Simulation summary

Ga₂S₂Te in I4₁md, +1.5% biaxial strain in (110), no Poisson relaxation / r2SCAN50 / calculated E_g: 5.45 eV
Pd₂Si₄TaV in P4/mmm / PBEsol+DMFT / calculated E_g: 0.00 eV
MgZn3S4 in P-4m2 / WC / calculated E_g: 2.27 eV [expt.: Zn0.75Mg0.25S (alloy, P63mc): band gap 3.95 eV (film, 300 K, optical transmission)]
AgY₃ in P4/mmm / optB86b-vdW / calculated E_g: 0.00 eV
CuAl5 in P2/m, on the lattice of AgAl5 / WC / calculated E_g: 0.00 eV
Al₂CNOSc in R3̄m / evGW@r2SCAN / calculated E_g: 1.74 eV
CN₄Si₂ in Aea2 / QSGW / calculated E_g: 7.64 eV
RbAu in Fm-3m / RS-DDH / calculated E_g: 3.51 eV